Simulation summary

ZrCaB4 [P6/mmm] was studied in rev-vdW-DF2, where its volume equals 11 Å³ per atom.

Ti2C [P-31m] was studied in HSE06 hybrid DFT (remark: doubtful: it includes the strain energy of another functional's geometry), where its energy of formation equals -0.7 eV per atom.

Within SevenNet-0+D3(BJ) (machine-learned potential), As4Se3SCl4 [Cm] is found to have a volume of 24 Å³ per atom.

Pd6VTiSc4 [C2/m] was studied in PBEsol+SOC (remark: doubtful: it includes the strain energy of another functional's geometry), where its energy of mixing from Sc2TiPd3 and Sc2VPd3 in the Cmmm structure equals -6.330 meV/atom.

Within DFT-LDA, ordered Sn2ZnSe0.5Te2.5 [P3m1] (remark: doubtful: it includes the strain energy of another functional's geometry) is found to have an energy of formation of -0.2 eV per atom.

Within r2SCAN meta-GGA, InSnSeS [R3m] is found to have a calculated band gap of 0.0 eV.

NbPt2 [Immm] (+2% uniaxial strain along [010]) was studied in r2SCAN meta-GGA, where its density of states within about 0.2 eV of the Fermi level equals 0.517 states/eV per atom, its mean Fermi velocity equals 6.567 10⁵ m/s, its energy relative to the unstrained cell equals 4.176 meV/atom and its uniaxial stress, positive in tension equals 4.296 GPa.

Within GW (G0W0@HSE06), InPS3Se [P1] (-3% [001] uniaxial strain) is found to have a calculated band gap of 3.7 eV.

Within PET-OMat-S (machine-learned potential), GaZn2Y3 [P-3m1] is found to have a shear modulus (Hill average) of 35.02 GPa, a Young's modulus (Hill average) of 87.74 GPa, an elastic constant C11 of 115.3 GPa, an elastic constant C12 of 35.87 GPa, an elastic constant C13 of 26.71 GPa and an elastic constant C33 of 122.9 GPa.

KNaBa2Br6 [R3] (-1.5% biaxial strain in the (0001) plane) was studied in GW (G0W0@r²SCAN), where its calculated smallest direct gap equals 7.213 eV.

In the lab, Be0.6Zn0.4O (alloy, wurtzite, P63mc) shows a band gap of 5.01 eV. Within HSE06 hybrid DFT, Zn2Be3O5 [R3m] is found to have a calculated band gap of 3.2 eV.

Within DFT (PBEsol), AlIn3N2SbP [Cm] is found to have a lowest optical phonon at the zone centre (negative if imaginary) of 48.23 cm⁻¹.

Within DFT-LDA, InWO4 [Cmmm] ((001) in-plane biaxial strain of +2%) is found to have a density of states within about 0.2 eV of the Fermi level of 0.232 states/eV per atom, an energy relative to the unstrained cell of 8.979 meV/atom and a mean in-plane stress, positive in tension of 6.324 GPa.

Within PBEsol+D3(BJ), BiPbCsI6 [P312] is found to have a hole mass (harmonic mean over directions) of 7.714 m_e.

Within DFT-LDA, ZnCuAgGeS4 [I-4] is found to have a lowest optical phonon at the zone centre (negative if imaginary) of 61.98 cm⁻¹.

Al2GaCuLa [Imm2] (using the LaPdGaAl2 cell parameters) was studied in HSE06 hybrid DFT, where its calculated band gap equals 0.0 eV.

wurtzite-derived MgGeN2 was studied in PET-MAD-S 1.6 (machine-learned potential), where its volume equals 12 Å³ per atom.

Within HSE06 hybrid DFT, PdNi5V2 [I4/mmm] is found to have an energy of formation of -0.1 eV per atom.

Within HSE06 hybrid DFT, Hg6S2Te3Se [P1] is found to have an energy of formation of -0.2 eV per atom.

Ga2Al4PNAs4 [Cm] was studied in HSE06 hybrid DFT (remark: without LO-TO splitting), where its top optical phonon equals 620 cm⁻¹.

Ru3Ta2Y [P4/mmm] was studied in optB88-vdW (remark: doubtful: it includes the strain energy of another functional's geometry), where its energy of formation equals -0.4 eV per atom.

ZnRbNaS2 [P3m1] was studied in r2SCAN meta-GGA, where its mean electron mass equals 0.24 electron masses.

HgSrSi [P63/mmc] (+0.8% [0001] uniaxial strain) was studied in r2SCAN meta-GGA (remark: doubtful: the k-mesh, or the interpolation on it, may be too coarse; without LO-TO splitting), where its top optical phonon equals 260 cm⁻¹.

Ag2RhBa [R3m] was studied in r2SCAN meta-GGA, where its volume equals 26 Å³ per atom.

Experiment gives N2 (Pa-3) an optical gap of 8.5 eV (film, 6 K, VUV absorption). N [Immm] was studied in B1WC, where its calculated band gap equals 9.2 eV.

CaNaAs [F-43m] was studied in HSE06 hybrid DFT, where its calculated smallest direct gap equals 2.393 eV.

Within HSE06 hybrid DFT, ZnTaVO6 [P1] (+1% biaxial strain in the (001) plane) is found to have a calculated smallest direct gap of 4.132 eV.

Within rVV10, Bi2Te3-type In2Te3 (-1.2% [0001] uniaxial strain) is found to have a lowest optical phonon at the zone centre (negative if imaginary) of 15.85 cm⁻¹.

H2InBr5 [P1] was studied in rVV10 (remark: without LO-TO splitting), where its top optical phonon equals 2222 cm⁻¹.

ordered In0.75Al0.25Sb0.25As0.75 [Pmm2] (using the In3AlSbP3 cell parameters) was studied in PET-OMAD-S (machine-learned potential), where its lowest optical phonon at the zone centre (negative if imaginary) equals 36.08 cm⁻¹.

CaAl2SiGeO8 [P3] was studied in SevenNet-l3i5 (machine-learned potential), where its bulk modulus equals 88 GPa.

Within GFN1-xTB (tight binding), In7P2As3Sb2 [R3m] is found to have a volume of 29 Å³ per atom.